First-principles data

Calculations on FeSr₂P₃ (space group #14) with DFT-PBE yield an a of 6.275 Å, a unit-cell edge length b of 6.833 Å, a unit-cell parameter c of 12.56 Å and a lattice parameter β (conventional cell) of 91.20 °.

Calculations on VSnTe4 (space group P3m1) with PBE+D3(BJ) yield an a of 3.939 Å, a unit-cell parameter c of 12.27 Å, a density of 6.848 g/cm3 and an average nearest-neighbor distance of 2.828 Å.

Calculations on Fe2GeSi (space group P-6m2) (+2% biaxial strain in the (0001) plane) with DFT-PBEsol yield an a of 4.966 Å, a unit-cell parameter c of 7.577 Å, a density of 6.540 g/cm3, an average nearest-neighbor distance of 2.380 Å, a shortest Ge–X distance (X in the first shell) of 2.402 Å and a first-shell Ge bond distance (max.) of 2.483 Å.

With DFT-PBEsol, we obtain for Li5Cl4Br (space group Immm) (at 2.5 GPa) an a of 3.553 Å, a unit-cell edge length b of 5.034 Å, a unit-cell parameter c of 17.77 Å, a density of 2.679 g/cm3, an average nearest-neighbor distance of 2.473 Å and a shortest Br–X distance (X in the first shell) of 2.517 Å.

Calculations on SnGe (space group #186) (-1.2% isotropic strain within the (11-20) plane) with DFT-PBE yield an a of 4.357 Å, a unit-cell parameter c of 7.105 Å, a density of 5.392 g/cm3, an average nearest-neighbor distance of 2.667 Å, a shortest Ge–X distance (X in the first shell) of 2.667 Å and a first-shell Ge bond distance (max.) of 2.678 Å.

With DFT-r2SCAN, we obtain for In₅P₂AsSb₂ (space group #8) an a of 22.77 Å, a unit-cell edge length b of 4.386 Å, a unit-cell parameter c of 6.203 Å, a density of 5.318 g/cm3, an average nearest-neighbor distance of 2.629 Å and a lattice parameter β (conventional cell) of 105.8 °.

With DFT-PBE, we obtain for NbScY₂O₇ (space group #8) (-2.4% isotropic strain within the (010) plane) an a of 6.665 Å, a unit-cell edge length b of 9.883 Å, a unit-cell parameter c of 5.366 Å, a density of 4.088 g/cm3, an average nearest-neighbor distance of 1.974 Å and a shortest O–X distance (X in the first shell) of 1.816 Å.

Calculations on VGaC₂ (space group #156) (-2.25% [0001] uniaxial strain) with DFT-PBE yield an a of 3.320 Å, a unit-cell parameter c of 15.18 Å, a density of 4.972 g/cm3, an average nearest-neighbor distance of 1.913 Å, a shortest C–X distance (X in the first shell) of 1.823 Å and a first-shell C bond distance (max.) of 2.119 Å.

With rev-vdW-DF2, we obtain for Ge₂BiSb₃Te₈ (space group #6) an a of 7.451 Å, a unit-cell edge length b of 4.304 Å, a unit-cell parameter c of 13.97 Å, a density of 6.553 g/cm3, an average nearest-neighbor distance of 2.995 Å and a lattice parameter β (conventional cell) of 100.2 °.

With DFT-PBEsol, we obtain for Al₄Tb (space group #74) (-3% isotropic strain within the (001) plane) an a of 4.262 Å, a unit-cell edge length b of 5.975 Å, a unit-cell parameter c of 13.86 Å, a density of 5.024 g/cm3, an average nearest-neighbor distance of 2.729 Å and a shortest Al–X distance (X in the first shell) of 2.578 Å. Experimentally, unstrained Al4Tb (phase not stated) has a density of 4.661 g/cm³ (X-ray density).

Calculations on Sb₃InO₄S₂ (space group #38) (at 8 GPa) with DFT-PBEsol yield an a of 5.074 Å, a unit-cell edge length b of 5.076 Å, a unit-cell parameter c of 11.28 Å, a density of 6.951 g/cm3 and an average nearest-neighbor distance of 2.283 Å.

Calculations on CaLa2S4 (space group I-42d) with DFT-PBEsol yield an a of 8.547 Å, a unit-cell parameter c of 8.593 Å, a density of 4.720 g/cm3, an average nearest-neighbor distance of 2.867 Å, a shortest La–X distance (X in the first shell) of 2.877 Å and a first-shell La bond distance (max.) of 3.088 Å. Experimentally, CaLa2S4 (phase not stated) has a density of 4.53 g/cm³ (cubic).

With DFT-PBE, we obtain for ZnCdSSe (space group #156) (at 2 GPa) an a of 4.055 Å, a unit-cell parameter c of 13.47 Å, a density of 5.003 g/cm3, an average nearest-neighbor distance of 2.447 Å, a shortest Zn–X distance (X in the first shell) of 2.333 Å and a first-shell Zn bond distance (max.) of 2.477 Å.

Calculations on NaScSTe (space group R3m) (R3m order with 33% unlike pairs) with DFT-PBE yield an a of 3.980 Å, a unit-cell parameter c of 21.49 Å, a density of 3.848 g/cm3 and an average nearest-neighbor distance of 2.784 Å.

With DFT-PBEsol, we obtain for GeSiO₄ (space group #65) an a of 6.053 Å, a unit-cell edge length b of 6.120 Å, a unit-cell parameter c of 2.779 Å, a density of 5.313 g/cm3, an average nearest-neighbor distance of 1.806 Å and a shortest Ge–X distance (X in the first shell) of 1.856 Å.

With DFT-PBE, we obtain for Ti₂HfSiO₈ (space group #12) (-2% isotropic strain within the (001) plane) an a of 8.879 Å, a unit-cell edge length b of 5.866 Å, a unit-cell parameter c of 4.719 Å, a density of 5.815 g/cm3, an average nearest-neighbor distance of 1.870 Å and a shortest Si–X distance (X in the first shell) of 1.774 Å.

Calculations on AuSbZr₂O₆ (space group #123) with DFT-PBEsol yield an a of 4.010 Å, a unit-cell parameter c of 8.347 Å, a density of 7.388 g/cm3 and an average nearest-neighbor distance of 2.189 Å.

Calculations on Al₃PtRu₄Ti₂ (space group #160) with DFT-r2SCAN yield an a of 4.283 Å, a unit-cell parameter c of 26.20 Å, a density of 9.288 g/cm3, an average nearest-neighbor distance of 2.577 Å, a shortest Ru–X distance (X in the first shell) of 2.525 Å and a first-shell Ru bond distance (max.) of 3.049 Å.

Calculations on M'-YTaO4 (space group P2/c) (-1% uniaxial strain along [010]) with DFT-PBE yield an a of 5.159 Å, a unit-cell edge length b of 5.484 Å, a unit-cell parameter c of 5.348 Å, a density of 7.378 g/cm3, an average nearest-neighbor distance of 1.992 Å and a shortest O–X distance (X in the first shell) of 1.885 Å. When YTaO4 (M' monoclinic, P2/c) is measured, the density is 7.55 g/cm³ (lightly doped phosphor). When YTaO4 (P2/c) is measured, a = 5.11, c = 5.292 Å (XRD, on the paper's own axes).

Calculations on Sn7Ge2Si7 (space group P3m1) (at 1 GPa) with DFT-r2SCAN yield an a of 4.168 Å, a unit-cell parameter c of 27.71 Å, a density of 4.671 g/cm3, an average nearest-neighbor distance of 2.517 Å, a shortest Si–X distance (X in the first shell) of 2.335 Å and a first-shell Si bond distance (max.) of 2.614 Å.

Calculations on Bi₂Sb₂Se₃Te₃ (space group #8) with PBE+D3(BJ) yield an a of 19.62 Å, a unit-cell edge length b of 4.210 Å, a unit-cell parameter c of 7.290 Å, a density of 7.120 g/cm3, an average nearest-neighbor distance of 2.923 Å and a lattice parameter β (conventional cell) of 97.14 °.

With DFT-PBEsol, we obtain for 39R-silicon carbide (space group #160) an a of 3.081 Å, a unit-cell parameter c of 98.23 Å, a density of 3.216 g/cm3, an average nearest-neighbor distance of 1.886 Å, a shortest Si–X distance (X in the first shell) of 1.885 Å and a first-shell Si bond distance (max.) of 1.895 Å. In experiments on it, a = 3.079, c = 98.11 Å (α-SiC XIV, rhombohedral, hexagonal axes). In experiments on SiC (α (hexagonal), P63mc), the density is 3.21 g/cm³.

Calculations on Ni₃Co₃P₂As₄ (space group #8) with DFT-PBEsol yield an a of 18.35 Å, a unit-cell edge length b of 3.386 Å, a unit-cell parameter c of 4.975 Å, a density of 7.676 g/cm3, an average nearest-neighbor distance of 2.238 Å and a lattice parameter β (conventional cell) of 90.14 °.

Calculations on a sheet of VCrCl6 with DFT-PBEsol yield an a of 5.981 Å, an average nearest-neighbor distance of 2.329 Å, a thickness excluding van der Waals radii of 2.665 Å, a shortest Cr–X distance (X in the first shell) of 2.326 Å and a first-shell Cr bond distance (max.) of 2.326 Å.